DFT results

r2SCAN+D4 predicts that monoclinic barium bismuthate (C2/m, monoclinic) has a volume of 16.5 Å³/atom. Experimentally, it has a volume of 16.42 Å³/atom (diffraction). PBEsol predicts that Be3CdO4 (Pm, monoclinic) (biaxial ε∥ = +1.5%, (001) plane) has a volume of 9.6 Å³/atom.